{"compound": "Zn2SeTe", "space_group": "Cm, monoclinic", "system": "S incorporated on the Te sublattice (S_Te) (site 2 of 3), 1 in every 9 substituted", "method": "DFT-r2SCAN", "unit-cell edge length a [angstrom]": 15.35, "cell length b [angstrom]": 4.134, "c-axis lattice parameter [angstrom]": 9.856, "mean distance between the dopant and its 4 nearest neighbours [angstrom]": 2.393, "ΔV_atom/V_atom [%]": -1.996}
{"compound": "FrAlPo2", "space_group": "C2/c, monoclinic", "method": "DFT-HSE06", "unit-cell edge length a [angstrom]": 8.572, "cell length b [angstrom]": 13.84, "c-axis lattice parameter [angstrom]": 6.777, "calculated density [g/cm^3]": 6.016, "mean nearest-neighbour (NN) spacing [angstrom]": 3.080, "lattice angle β of the conventional cell [degrees]": 113.5}
{"compound": "Cd2GeAs4", "space_group": "Pnma, orthorhombic", "system": "Cu incorporated on the Cd sublattice (Cu_Cd), 1 in every 8 substituted", "method": "DFT-r2SCAN", "unit-cell edge length a [angstrom]": 7.196, "cell length b [angstrom]": 7.426, "c-axis lattice parameter [angstrom]": 12.63, "mean distance between the dopant and its 4 nearest neighbours [angstrom]": 2.479, "ΔV_atom/V_atom [%]": -2.806}
{"compound": "BaSb2B2O7", "space_group": "R32, rhombohedral", "method": "DFT-HSE06", "unit-cell edge length a [angstrom]": 5.084, "c-axis lattice parameter [angstrom]": 22.26, "calculated density [g/cm^3]": 5.143, "mean nearest-neighbour (NN) spacing [angstrom]": 1.666, "mean interatomic distance between antimony and its 3 nearest neighbouring atoms [angstrom]": 1.953}
{"compound": "hexagonal MnCoGe", "lab value": "a = 4.087, c = 5.316 Å (hexagonal Ni2In-type, X-ray diffraction)", "method": "DFT-r2SCAN", "unit-cell edge length a [angstrom]": 4.068, "c-axis lattice parameter [angstrom]": 5.323}
{"compound": "Cu2ZnGeTe4", "space_group": "I-42m, tetragonal", "system": "Co incorporated on the Ge sublattice (Co_Ge), 1 in every 4 substituted", "method": "DFT-r2SCAN", "unit-cell edge length a [angstrom]": 5.992, "c-axis lattice parameter [angstrom]": 11.97, "mean distance between the dopant and its 4 nearest neighbours [angstrom]": 2.536, "ΔV_atom/V_atom [%]": -1.291}
{"compound": "Ba6NO3F2", "space_group": "C2/m, monoclinic", "method": "DFT-r2SCAN", "unit-cell edge length a [angstrom]": 6.824, "cell length b [angstrom]": 11.85, "c-axis lattice parameter [angstrom]": 6.853}
{"compound": "MoSSe", "system": "P incorporated on the Se sublattice (P_Se) in a sheet, 1 in every 12 substituted", "method": "DFT-r2SCAN", "unit-cell edge length a [angstrom]": 3.253, "cell length b [angstrom]": 5.634, "thickness excluding van der Waals radii [angstrom]": 3.385, "mean distance between the dopant and its 3 nearest neighbours [angstrom]": 2.377, "areal strain based on area per atom [%]": 0.254}